Simulation summary

rigid-ion Morse (force field) predicts that MgZnO2 in R3m (-1.6% biaxial strain in the (0001) plane) has a cell volume per atom of 11.7 Å³ per atom. GGA-PBEsol gives InAlO₃ in R3m ((101̄0) plane strained biaxially by -0.75%) a cell volume per atom of 11.0 Å³ per atom. MACE-MPA-0 (machine-learned potential) predicts that CuAl in Pm3̄m has a cell volume per atom of 13.2 Å³ per atom. In the lab, CuAl (C2/m) shows a volume of 14.03 Å³/atom (diffraction). PET-OMat-S (machine-learned potential) predicts that Co2IrSi6 in P-3m1 has a cell volume per atom of 13.8 Å³ per atom. PBE+D3(BJ) gives Al₂Se₂Te in R3m a cell volume per atom of 22.7 Å³ per atom. GGA-PBE predicts that CsCl-type YCu has a cell volume per atom of 21.1 Å³ per atom. PBE+D3(BJ) gives ZnGeN₂ in R3m a cell volume per atom of 11.7 Å³ per atom. In the lab, ZnGeN2 (Pna21) shows a volume of 11.40 Å³/atom (diffraction). GGA-PBEsol predicts that SiO₂ in P6₂22 has a cell volume per atom of 14.0 Å³ per atom. In experiments on SiO2 (P6222), the volume is 13.23 Å³/atom (diffraction).